DFT results

SiO2 (P21), (100) surface, 13.1 Å film by revTPSS (remark: doubtful: it includes the strain energy of another functional's geometry) => surface energy 1.8 J/m² [observed: SiO2 (amorphous): mean surface energy 0.27 J/m² (surface enthalpy)]
cotunnite-type calcium dihydride (Pnma, no. 62), Lu_Ca, 1 of 8 replaced by DFT (PBEsol) => computed widest gap near the Fermi level 2.638 eV, computed gap between filled and empty levels 0.000 eV
TaW3 (Fm-3m), (110) surface, 9.0 Å film by DFT (PBEsol) => surface energy 3.4 J/m²
monoclinic Li₇ZnSi₄ (lithium zinc silicide) (Cm, no. 8), intermediate pair configuration by DFT-LDA (remark: doubtful: it includes the strain energy of another functional's geometry) => interaction energy of the pair (negative for attraction) 0.106 eV
monoclinic Al₆P₃As₂Sb (C2, no. 5), (100) surface, 12.0 Å thick layer by DFT (PBE) => ionization potential 5.3 eV
PtS2 (P-3m1), sheet, 3 layers by optB88-vdW => computed band gap 0.6 eV [observed: PtS2 (1T layered, P-3m1): band gap 1.03 eV (few layers, film, 3.8 nm, 77 K, STS)]
Mg2Cd2SeS3 (Cm) by PBE+D3(BJ) => mean electron effective mass 0.19 electron masses
LaYZr2O7 (Imma) by r2SCAN meta-GGA => density 5.729 g/cm³, mean distance to the nearest neighbour 2.145 Å, lattice constant a 7.530 Å, lattice constant b 7.535 Å, lattice constant c 10.67 Å, mean distance from La to its 8 nearest neighbours 2.537 Å